Calculated properties

When Pd2Sb2TeSe (P21) is calculated with GGA-PBEsol, the volume is 22.1 Å³/atom.
We ran GGA-PBE on γ-TeO2 (P212121) and found that its volume is 16.8 Å³/atom. Experiment gives it a volume of 15.23 Å³/atom (diffraction).
We ran SevenNet-l3i5 (machine-learned potential) on FeB-type HfSi and found that its volume is 17.2 Å³/atom. Experiment gives it a volume of 16.97 Å³/atom (diffraction).
We ran GGA-PBE on Ta3NbC4 (P4/mmm) and found that its volume is 11.2 Å³/atom.